revPBE gives rock-salt calcium selenide a unit-cell edge length a of 6.021 Å. As measured, CaSe (Fm-3m) has a = 5.91 Å (host lattice for dilute Eu2+ doping). rVV10 predicts that demicheleite-(I) (bismuth sulfide iodide) has a formation energy from the elements of -0.44 eV/atom. In experiments on it, the formation enthalpy is -116.3 kJ/mol (powder, 298 K, decomposition pressure measurements).